## BaB2ZrO6 in R-3, #148, (0001) biaxial strain, ε_∥ = +2%, ε_⊥ = 0
HSEsol results
theoretical minimum direct energy gap: 5.735 eV

## La2FeZrS6 in Fm-3m, #225
PBEsol results
remark: doubtful: the gap is so narrow that the bands may be crossed or inverted
theoretical minimum direct energy gap: 0.524 eV

## Y2O2Te in I4/mmm, -1% biaxial strain in the (001) plane
HSE06@PBE results
theoretical minimum direct energy gap: 3.194 eV

## ordered Zr0.5Ti0.5S2 in P-4m2, #115
PBEsol+U results
theoretical minimum direct energy gap: 0.666 eV

## ordered Sn0.5Ge2.5N4 in Pm, #6, ε_biax = +2.4% in the (001) plane
PBE0@PBE results
theoretical minimum direct energy gap: 3.491 eV

## BN in P-6m2, +3% biaxial strain in the (0001) plane, other dimensions held
HSE06 results
theoretical minimum direct energy gap: 5.561 eV
experiment: BN (hexagonal (layered), P63/mmc): smallest direct gap = 6.42 eV (film, 300 K, photocurrent excitation spectroscopy)

## rhombohedral GeSe in R3m, #160, ε_biax = -1% in the (0001) plane
GW (G0W0 from PBE) results
remark: doubtful: the step to a band edge, which was taken from another method's bands, may not hold here
theoretical minimum direct energy gap: 0.193 eV
experiment: unstrained GeSe (Pnma): smallest direct gap = 1.15 eV (single crystal, room-temperature absorption)

## ordered Mg0.6Cd0.4O in Immm, #71
PBE results
theoretical minimum direct energy gap: 1.756 eV